Crystal, Space group, Method, Average volume per atom [Å3/atom], measured
BaIrIn₆, "P4/mmm, No. 123", DFT-r2SCAN, 26, -
Sr₃TaAs₃O, "Pnma, No. 62", DFT-r2SCAN, 28, "volume = 27.70 Å³/atom (293 K, diffraction)"
Na₃GeTe₃, "P2₁/c, No. 14", r²SCANh, 32, -
A15 Mo₃Ir, -, DFT-r2SCAN, 15, -
antiperovskite Y₃TlC, "Pm3̄m, No. 221", DFT-r2SCAN, 24, -
Mg₆SiO₈, "Fm3̄m, No. 225", DFT-HSE06, 10, -
Ba₂LaPt, "P4/nmm, No. 129", vdW-DF3-opt2, 43, -
Ca3Rh4Ga4, I-43m, DFT-r2SCAN, 20, -
Pd₃P₂S₈, "P3̄m1, No. 164", r²SCAN+rVV10, 23, volume = 22.54 Å³/atom (diffraction)
K2Hf2S5, C2/m, r²SCAN+rVV10, 25, -
AgCuHgGeS4, I-4, r²SCAN+rVV10, 21, -
CaTi₅O₁₁, "Pnma, No. 62", DFT-HSE06, 12, -
Mg₂Pd₅Te, "Pbam, No. 55", DFT-r2SCAN, 16, -
Nb₂VC₂, "C2/c, No. 15", DFT-r2SCAN, 12, -
NiIr₂, "Immm, No. 71", DFT-r2SCAN, 13, -
spinel Y₂CdSe₄, -, r²SCAN+rVV10, 28, -
Pd₄AuB, "C2/m, No. 12", DFT-r2SCAN, 14, -
La₃CuN₃, "P4/mmm, No. 123", r²SCAN+rVV10, 18, -
CsCl-type ScMg, -, DFT-r2SCAN, 23, -
BaSrPb2O6, Pmn21, DFT-r2SCAN, 15, -
K₂NaMoF₆, "Fm3̄m, No. 225", r²SCAN+U, 15, volume = 15.36 Å³/atom (diffraction)
Rb₂Cr₃Te₆, "C2/m, No. 12", DFT-r2SCAN, 33, -
cubic GaAs, -, DFT-r2SCAN, 23, volume = 22.59 Å³/atom (diffraction)
Sr₄V₄O₁₁, "Cmmm, No. 65", DFT-r2SCAN, 12, -
NaAuO2, Cmcm, DFT-r2SCAN, 15, -
pyrochlore Bi₂Sn₂O₇, -, r²SCANh, 14, -
Ti₃TaGe₂C₂, "P3m1, No. 156", DFT-r2SCAN, 13, -
SrGa₃Ge, "I4mm, No. 107", r²SCAN+rVV10, 21, -
Ba₃OTe₂, "Pnma, No. 62", DFT-r2SCAN, 37, -
HfMoN₂, "P6₃/mmc, No. 194", DFT-HSE06, 11, -
Tm₁₂Fe₃In₂, "I4/mmm, No. 139", DFT-r2SCAN, 26, -
MgTa2O6, P42/mnm, DFT-HSE06, 11, volume = 11.38 Å³/atom (diffraction)